DFT results

PET-OMat, harmonic, on a structure that the potential relaxed and DFT didn't gives Co$_3$OF$_4$ [Imm2] a wavenumber of the lowest-lying q = 0 optical phonon computed with an ML potential (negative for an unstable mode) of 109 cm-1, a MLIP highest zone-center phonon frequency without the non-analytical correction of 489 cm-1, a MLIP-predicted frequency of the softest cell-doubling mode (negative for an unstable mode) of 54 cm-1, a frequency of the most unstable phonon mode with a machine-learned interatomic potential (negative, or 0 if all modes are stable) of 0 cm-1, a MLIP maximum phonon frequency of 570 cm-1 and an average vibrational frequency calculated with a machine-learned force field of 265 cm-1.

a learned potential, harmonic, on a structure that the potential relaxed and DFT didn't predicts that Rb8Gd2O7 [P21/c] has a wavenumber of the lowest-lying q = 0 optical phonon computed with an ML potential (negative for an unstable mode) of 18 cm-1, a MLIP highest zone-center phonon frequency without the non-analytical correction of 620 cm-1, a MLIP-predicted frequency of the softest cell-doubling mode (negative for an unstable mode) of 11 cm-1, a frequency of the most unstable phonon mode with a machine-learned interatomic potential (negative, or 0 if all modes are stable) of 0 cm-1, a MLIP maximum phonon frequency of 620 cm-1 and an average vibrational frequency calculated with a machine-learned force field of 172 cm-1.

PET-MAD, harmonic (on a structure that the potential relaxed and DFT didn't) predicts that LaRh3AlSi [P-6m2] (element: La) has a wavenumber of the lowest-lying q = 0 optical phonon computed with an ML potential (negative for an unstable mode) of 46 cm-1, a MLIP highest zone-center phonon frequency without the non-analytical correction of 386 cm-1, a MLIP-predicted frequency of the softest cell-doubling mode (negative for an unstable mode) of -91 cm-1, a frequency of the most unstable phonon mode with a machine-learned interatomic potential (negative, or 0 if all modes are stable) of -91 cm-1 and a MLIP maximum phonon frequency of 414 cm-1.

PET-MAD, harmonic (on a structure that the potential relaxed and DFT didn't) gives LiTlCl2 [I4/mcm] a wavenumber of the lowest-lying q = 0 optical phonon computed with an ML potential (negative for an unstable mode) of 11 cm-1, a MLIP highest zone-center phonon frequency without the non-analytical correction of 355 cm-1, a MLIP-predicted frequency of the softest cell-doubling mode (negative for an unstable mode) of 9 cm-1, a frequency of the most unstable phonon mode with a machine-learned interatomic potential (negative, or 0 if all modes are stable) of 0 cm-1, a MLIP maximum phonon frequency of 375 cm-1 and an average vibrational frequency calculated with a machine-learned force field of 144 cm-1.

PET-MAD, harmonic (on a structure that the potential relaxed and DFT didn't) predicts that CsCaAlF6 [F-43m] has a wavenumber of the lowest-lying q = 0 optical phonon computed with an ML potential (negative for an unstable mode) of 126 cm-1, a MLIP highest zone-center phonon frequency without the non-analytical correction of 538 cm-1, a MLIP-predicted frequency of the softest cell-doubling mode (negative for an unstable mode) of 72 cm-1, a frequency of the most unstable phonon mode with a machine-learned interatomic potential (negative, or 0 if all modes are stable) of 0 cm-1, a MLIP maximum phonon frequency of 605 cm-1 and an average vibrational frequency calculated with a machine-learned force field of 275 cm-1.

PET-MAD, harmonic, on a structure that the potential relaxed and DFT didn't gives Ba$_2$Ta$_4$Se$_5$S$_3$ [Cm] a wavenumber of the lowest-lying q = 0 optical phonon computed with an ML potential (negative for an unstable mode) of 50 cm-1, a MLIP highest zone-center phonon frequency without the non-analytical correction of 366 cm-1, a MLIP-predicted frequency of the softest cell-doubling mode (negative for an unstable mode) of 20 cm-1, a frequency of the most unstable phonon mode with a machine-learned interatomic potential (negative, or 0 if all modes are stable) of 0 cm-1, a MLIP maximum phonon frequency of 366 cm-1 and an average vibrational frequency calculated with a machine-learned force field of 175 cm-1.

PET-MAD, harmonic, on a structure that the potential relaxed and DFT didn't gives AcCdInO$_4$ [Pnma] a wavenumber of the lowest-lying q = 0 optical phonon computed with an ML potential (negative for an unstable mode) of 38 cm-1, a MLIP highest zone-center phonon frequency without the non-analytical correction of 567 cm-1, a MLIP-predicted frequency of the softest cell-doubling mode (negative for an unstable mode) of 24 cm-1, a frequency of the most unstable phonon mode with a machine-learned interatomic potential (negative, or 0 if all modes are stable) of 0 cm-1, a MLIP maximum phonon frequency of 576 cm-1 and an average vibrational frequency calculated with a machine-learned force field of 263 cm-1.

PET-MAD, harmonic (on a structure that the potential relaxed and DFT didn't) gives Na$_3$Cu$_7$S$_7$ [R3m] a wavenumber of the lowest-lying q = 0 optical phonon computed with an ML potential (negative for an unstable mode) of 30 cm-1, a MLIP highest zone-center phonon frequency without the non-analytical correction of 351 cm-1, a MLIP-predicted frequency of the softest cell-doubling mode (negative for an unstable mode) of 15 cm-1, a frequency of the most unstable phonon mode with a machine-learned interatomic potential (negative, or 0 if all modes are stable) of 0 cm-1, a MLIP maximum phonon frequency of 411 cm-1 and an average vibrational frequency calculated with a machine-learned force field of 184 cm-1.

PET-MAD, harmonic (on a structure that the potential relaxed and DFT didn't) gives K$_3$O(N$_3$) [P4/mbm] (element: N) a wavenumber of the lowest-lying q = 0 optical phonon computed with an ML potential (negative for an unstable mode) of -19 cm-1, a MLIP highest zone-center phonon frequency without the non-analytical correction of 2135 cm-1, a MLIP-predicted frequency of the softest cell-doubling mode (negative for an unstable mode) of -78 cm-1, a frequency of the most unstable phonon mode with a machine-learned interatomic potential (negative, or 0 if all modes are stable) of -78 cm-1 and a MLIP maximum phonon frequency of 2149 cm-1.

a learned potential, harmonic, on a structure that the potential relaxed and DFT didn't gives CsTc3Te3 [P63/m] a wavenumber of the lowest-lying q = 0 optical phonon computed with an ML potential (negative for an unstable mode) of 44 cm-1, a MLIP highest zone-center phonon frequency without the non-analytical correction of 244 cm-1, a MLIP-predicted frequency of the softest cell-doubling mode (negative for an unstable mode) of 19 cm-1, a frequency of the most unstable phonon mode with a machine-learned interatomic potential (negative, or 0 if all modes are stable) of 0 cm-1, a MLIP maximum phonon frequency of 256 cm-1 and an average vibrational frequency calculated with a machine-learned force field of 139 cm-1.

a learned potential, harmonic, on a structure that the potential relaxed and DFT didn't gives Mn7O8 [Fm-3m] a wavenumber of the lowest-lying q = 0 optical phonon computed with an ML potential (negative for an unstable mode) of 106 cm-1, a MLIP highest zone-center phonon frequency without the non-analytical correction of 612 cm-1, a MLIP-predicted frequency of the softest cell-doubling mode (negative for an unstable mode) of 91 cm-1, a frequency of the most unstable phonon mode with a machine-learned interatomic potential (negative, or 0 if all modes are stable) of 0 cm-1, a MLIP maximum phonon frequency of 618 cm-1 and an average vibrational frequency calculated with a machine-learned force field of 318 cm-1.

PET-MAD, harmonic (on a structure that the potential relaxed and DFT didn't) predicts that KBe2CN3 [Cmcm] has a wavenumber of the lowest-lying q = 0 optical phonon computed with an ML potential (negative for an unstable mode) of 33 cm-1, a MLIP highest zone-center phonon frequency without the non-analytical correction of 1280 cm-1, a MLIP-predicted frequency of the softest cell-doubling mode (negative for an unstable mode) of 15 cm-1, a frequency of the most unstable phonon mode with a machine-learned interatomic potential (negative, or 0 if all modes are stable) of 0 cm-1, a MLIP maximum phonon frequency of 1418 cm-1 and an average vibrational frequency calculated with a machine-learned force field of 649 cm-1.

a learned potential, harmonic, on a structure that the potential relaxed and DFT didn't predicts that CsRb$_2$KS$_4$ [Pmm2] has a wavenumber of the lowest-lying q = 0 optical phonon computed with an ML potential (negative for an unstable mode) of 34 cm-1, a MLIP highest zone-center phonon frequency without the non-analytical correction of 483 cm-1, a MLIP-predicted frequency of the softest cell-doubling mode (negative for an unstable mode) of 16 cm-1, a frequency of the most unstable phonon mode with a machine-learned interatomic potential (negative, or 0 if all modes are stable) of 0 cm-1, a MLIP maximum phonon frequency of 484 cm-1 and an average vibrational frequency calculated with a machine-learned force field of 133 cm-1.

PET-OMat, harmonic (on a structure that the potential relaxed and DFT didn't) predicts that HgFe$_2$NbO$_6$ [P$\bar{1}$] has a wavenumber of the lowest-lying q = 0 optical phonon computed with an ML potential (negative for an unstable mode) of 30 cm-1, a MLIP highest zone-center phonon frequency without the non-analytical correction of 771 cm-1, a MLIP-predicted frequency of the softest cell-doubling mode (negative for an unstable mode) of 9 cm-1, a frequency of the most unstable phonon mode with a machine-learned interatomic potential (negative, or 0 if all modes are stable) of 0 cm-1, a MLIP maximum phonon frequency of 790 cm-1 and an average vibrational frequency calculated with a machine-learned force field of 326 cm-1.

Experimentally, GeAs (C2/m) has a highest zone-centre phonon of 308 cm⁻¹ (single crystal, polarized Raman). a learned potential, harmonic, on a structure that the potential relaxed and DFT didn't gives germanium arsenide [R3m] a wavenumber of the lowest-lying q = 0 optical phonon computed with an ML potential (negative for an unstable mode) of 33 cm-1, a MLIP highest zone-center phonon frequency without the non-analytical correction of 288 cm-1, a MLIP-predicted frequency of the softest cell-doubling mode (negative for an unstable mode) of 29 cm-1, a frequency of the most unstable phonon mode with a machine-learned interatomic potential (negative, or 0 if all modes are stable) of 0 cm-1, a MLIP maximum phonon frequency of 288 cm-1 and an average vibrational frequency calculated with a machine-learned force field of 167 cm-1.

PET-MAD, harmonic (on a structure that the potential relaxed and DFT didn't) predicts that TiNb4 [I4/m] has a wavenumber of the lowest-lying q = 0 optical phonon computed with an ML potential (negative for an unstable mode) of 124 cm-1, a MLIP highest zone-center phonon frequency without the non-analytical correction of 200 cm-1, a MLIP-predicted frequency of the softest cell-doubling mode (negative for an unstable mode) of 58 cm-1, a frequency of the most unstable phonon mode with a machine-learned interatomic potential (negative, or 0 if all modes are stable) of 0 cm-1, a MLIP maximum phonon frequency of 213 cm-1 and an average vibrational frequency calculated with a machine-learned force field of 142 cm-1.

a learned potential, harmonic, on a structure that the potential relaxed and DFT didn't predicts that MgH(BH4) [P212121] has a wavenumber of the lowest-lying q = 0 optical phonon computed with an ML potential (negative for an unstable mode) of 37 cm-1, a MLIP highest zone-center phonon frequency without the non-analytical correction of 2456 cm-1, a MLIP-predicted frequency of the softest cell-doubling mode (negative for an unstable mode) of 17 cm-1, a frequency of the most unstable phonon mode with a machine-learned interatomic potential (negative, or 0 if all modes are stable) of 0 cm-1, a MLIP maximum phonon frequency of 2458 cm-1 and an average vibrational frequency calculated with a machine-learned force field of 1031 cm-1.

PET-MAD, harmonic (on a structure that the potential relaxed and DFT didn't) predicts that LaNi2H7 [Amm2] has a wavenumber of the lowest-lying q = 0 optical phonon computed with an ML potential (negative for an unstable mode) of 105 cm-1, a MLIP highest zone-center phonon frequency without the non-analytical correction of 1520 cm-1, a MLIP-predicted frequency of the softest cell-doubling mode (negative for an unstable mode) of 50 cm-1, a frequency of the most unstable phonon mode with a machine-learned interatomic potential (negative, or 0 if all modes are stable) of 0 cm-1, a MLIP maximum phonon frequency of 1520 cm-1 and an average vibrational frequency calculated with a machine-learned force field of 765 cm-1.

a learned potential, harmonic, on a structure that the potential relaxed and DFT didn't gives Ti$_3$O [P6$_3$22] a wavenumber of the lowest-lying q = 0 optical phonon computed with an ML potential (negative for an unstable mode) of 163 cm-1, a MLIP highest zone-center phonon frequency without the non-analytical correction of 556 cm-1, a MLIP-predicted frequency of the softest cell-doubling mode (negative for an unstable mode) of 117 cm-1, a frequency of the most unstable phonon mode with a machine-learned interatomic potential (negative, or 0 if all modes are stable) of 0 cm-1, a MLIP maximum phonon frequency of 556 cm-1 and an average vibrational frequency calculated with a machine-learned force field of 304 cm-1.

PET-MAD, harmonic (on a structure that the potential relaxed and DFT didn't) gives BiGeTaO6 [C2/m] a wavenumber of the lowest-lying q = 0 optical phonon computed with an ML potential (negative for an unstable mode) of -15 cm-1, a MLIP highest zone-center phonon frequency without the non-analytical correction of 911 cm-1, a MLIP-predicted frequency of the softest cell-doubling mode (negative for an unstable mode) of -69 cm-1, a frequency of the most unstable phonon mode with a machine-learned interatomic potential (negative, or 0 if all modes are stable) of -69 cm-1 and a MLIP maximum phonon frequency of 951 cm-1.

PET-MAD, harmonic, on a structure that the potential relaxed and DFT didn't gives Ti6Nb7Mo3Cu2 [P4mm] a wavenumber of the lowest-lying q = 0 optical phonon computed with an ML potential (negative for an unstable mode) of 15 cm-1, a MLIP highest zone-center phonon frequency without the non-analytical correction of 256 cm-1, a MLIP-predicted frequency of the softest cell-doubling mode (negative for an unstable mode) of 7 cm-1, a frequency of the most unstable phonon mode with a machine-learned interatomic potential (negative, or 0 if all modes are stable) of 0 cm-1, a MLIP maximum phonon frequency of 256 cm-1 and an average vibrational frequency calculated with a machine-learned force field of 157 cm-1.

a learned potential, harmonic, on a structure that the potential relaxed and DFT didn't predicts that NaCuSnSe$_2$ [P4/nmm] (element: Cu) has a wavenumber of the lowest-lying q = 0 optical phonon computed with an ML potential (negative for an unstable mode) of -36 cm-1, a MLIP highest zone-center phonon frequency without the non-analytical correction of 206 cm-1, a MLIP-predicted frequency of the softest cell-doubling mode (negative for an unstable mode) of -32 cm-1, a frequency of the most unstable phonon mode with a machine-learned interatomic potential (negative, or 0 if all modes are stable) of -36 cm-1 and a MLIP maximum phonon frequency of 215 cm-1.

PET-MAD, harmonic (on a structure that the potential relaxed and DFT didn't) predicts that LiLaO [P4/nmm] has a wavenumber of the lowest-lying q = 0 optical phonon computed with an ML potential (negative for an unstable mode) of 77 cm-1, a MLIP highest zone-center phonon frequency without the non-analytical correction of 412 cm-1, a MLIP-predicted frequency of the softest cell-doubling mode (negative for an unstable mode) of 37 cm-1, a frequency of the most unstable phonon mode with a machine-learned interatomic potential (negative, or 0 if all modes are stable) of 0 cm-1, a MLIP maximum phonon frequency of 416 cm-1 and an average vibrational frequency calculated with a machine-learned force field of 234 cm-1.

PET-MAD, harmonic (on a structure that the potential relaxed and DFT didn't) predicts that CO$_2$Br$_2$ [C2/m] has a wavenumber of the lowest-lying q = 0 optical phonon computed with an ML potential (negative for an unstable mode) of 16 cm-1, a MLIP highest zone-center phonon frequency without the non-analytical correction of 2317 cm-1, a MLIP-predicted frequency of the softest cell-doubling mode (negative for an unstable mode) of -32 cm-1, a frequency of the most unstable phonon mode with a machine-learned interatomic potential (negative, or 0 if all modes are stable) of -32 cm-1 and a MLIP maximum phonon frequency of 2340 cm-1.

In the lab, LaCoO3 (R-3c) shows a highest zone-centre phonon of 677 cm⁻¹ (Raman). PET-OMat, harmonic, on a structure that the potential relaxed and DFT didn't predicts that lanthanum cobaltite [P$\bar{1}$] has a wavenumber of the lowest-lying q = 0 optical phonon computed with an ML potential (negative for an unstable mode) of 80 cm-1, a MLIP highest zone-center phonon frequency without the non-analytical correction of 507 cm-1, a MLIP-predicted frequency of the softest cell-doubling mode (negative for an unstable mode) of 69 cm-1, a frequency of the most unstable phonon mode with a machine-learned interatomic potential (negative, or 0 if all modes are stable) of 0 cm-1, a MLIP maximum phonon frequency of 507 cm-1 and an average vibrational frequency calculated with a machine-learned force field of 270 cm-1.

PET-MAD, harmonic, on a structure that the potential relaxed and DFT didn't gives AuPdRbCl4 [P2_1/m] a wavenumber of the lowest-lying q = 0 optical phonon computed with an ML potential (negative for an unstable mode) of 22 cm-1, a MLIP highest zone-center phonon frequency without the non-analytical correction of 329 cm-1, a MLIP-predicted frequency of the softest cell-doubling mode (negative for an unstable mode) of -7 cm-1 and a MLIP maximum phonon frequency of 331 cm-1.

PET-MAD, harmonic (on a structure that the potential relaxed and DFT didn't) gives LiTaN$_2$ [P$\bar{3}$m1] a wavenumber of the lowest-lying q = 0 optical phonon computed with an ML potential (negative for an unstable mode) of -182 cm-1, a MLIP highest zone-center phonon frequency without the non-analytical correction of 834 cm-1, a MLIP-predicted frequency of the softest cell-doubling mode (negative for an unstable mode) of -180 cm-1, a frequency of the most unstable phonon mode with a machine-learned interatomic potential (negative, or 0 if all modes are stable) of -182 cm-1 and a MLIP maximum phonon frequency of 835 cm-1.

PET-MAD, harmonic (on a structure that the potential relaxed and DFT didn't) gives Zr2CS [R3m] a wavenumber of the lowest-lying q = 0 optical phonon computed with an ML potential (negative for an unstable mode) of 171 cm-1, a MLIP highest zone-center phonon frequency without the non-analytical correction of 528 cm-1, a MLIP-predicted frequency of the softest cell-doubling mode (negative for an unstable mode) of 91 cm-1, a frequency of the most unstable phonon mode with a machine-learned interatomic potential (negative, or 0 if all modes are stable) of 0 cm-1, a MLIP maximum phonon frequency of 544 cm-1 and an average vibrational frequency calculated with a machine-learned force field of 287 cm-1.

PET-MAD, harmonic (on a structure that the potential relaxed and DFT didn't) predicts that BaGeWN$_4$ [I$\bar{4}$] has a wavenumber of the lowest-lying q = 0 optical phonon computed with an ML potential (negative for an unstable mode) of 81 cm-1, a MLIP highest zone-center phonon frequency without the non-analytical correction of 1075 cm-1, a MLIP-predicted frequency of the softest cell-doubling mode (negative for an unstable mode) of 19 cm-1, a frequency of the most unstable phonon mode with a machine-learned interatomic potential (negative, or 0 if all modes are stable) of 0 cm-1, a MLIP maximum phonon frequency of 1077 cm-1 and an average vibrational frequency calculated with a machine-learned force field of 384 cm-1.

a learned potential, harmonic, on a structure that the potential relaxed and DFT didn't gives MnFe$_3$B [Cmcm] a wavenumber of the lowest-lying q = 0 optical phonon computed with an ML potential (negative for an unstable mode) of 137 cm-1, a MLIP highest zone-center phonon frequency without the non-analytical correction of 569 cm-1, a MLIP-predicted frequency of the softest cell-doubling mode (negative for an unstable mode) of 79 cm-1, a frequency of the most unstable phonon mode with a machine-learned interatomic potential (negative, or 0 if all modes are stable) of 0 cm-1, a MLIP maximum phonon frequency of 597 cm-1 and an average vibrational frequency calculated with a machine-learned force field of 282 cm-1.

a learned potential, harmonic, on a structure that the potential relaxed and DFT didn't gives Rb$_3$Co$_2$O$_5$ [Ama2] a wavenumber of the lowest-lying q = 0 optical phonon computed with an ML potential (negative for an unstable mode) of 25 cm-1, a MLIP highest zone-center phonon frequency without the non-analytical correction of 740 cm-1, a MLIP-predicted frequency of the softest cell-doubling mode (negative for an unstable mode) of -13 cm-1, a frequency of the most unstable phonon mode with a machine-learned interatomic potential (negative, or 0 if all modes are stable) of -13 cm-1 and a MLIP maximum phonon frequency of 740 cm-1.

a learned potential, harmonic, on a structure that the potential relaxed and DFT didn't gives Ba$_2$InO$_2$N [Cmc2$_1$] a wavenumber of the lowest-lying q = 0 optical phonon computed with an ML potential (negative for an unstable mode) of 68 cm-1, a MLIP highest zone-center phonon frequency without the non-analytical correction of 538 cm-1, a MLIP-predicted frequency of the softest cell-doubling mode (negative for an unstable mode) of 40 cm-1, a frequency of the most unstable phonon mode with a machine-learned interatomic potential (negative, or 0 if all modes are stable) of 0 cm-1, a MLIP maximum phonon frequency of 603 cm-1 and an average vibrational frequency calculated with a machine-learned force field of 237 cm-1.